Simulation summary

## FeAg3 (Pm-3m)
DFT-PBEsol results
remark: not the ground state
elastic Debye temperature θ_D: 177.9 K

## LiAu4 (Immm)
DFT-PBEsol results
elastic Debye temperature θ_D: 177.6 K

## Mg4Zn3O7 (R3m)
rigid-ion Morse (force field) results
elastic Debye temperature θ_D: 711.2 K

## LuRu2BP (Cmcm)
DFT-PBEsol results
elastic Debye temperature θ_D: 377.6 K

## orthorhombic PdGe
optB88-vdW results
elastic Debye temperature θ_D: 287.4 K
expt.: Debye temperature = 299 K (orthorhombic MnP-type, ceramic, calorimetric, low-temperature specific heat fit below 6 K)

## BaCa2Sn (Cmcm)
DFT-HSE06 results
elastic Debye temperature θ_D: 200.7 K

## La4SbAs2Te (P2/m)
DFT-HSE06 results
elastic Debye temperature θ_D: 259.2 K

## C6H28N6S6Si2 (P-1)
DFT-PBEsol results
elastic Debye temperature θ_D: 341.6 K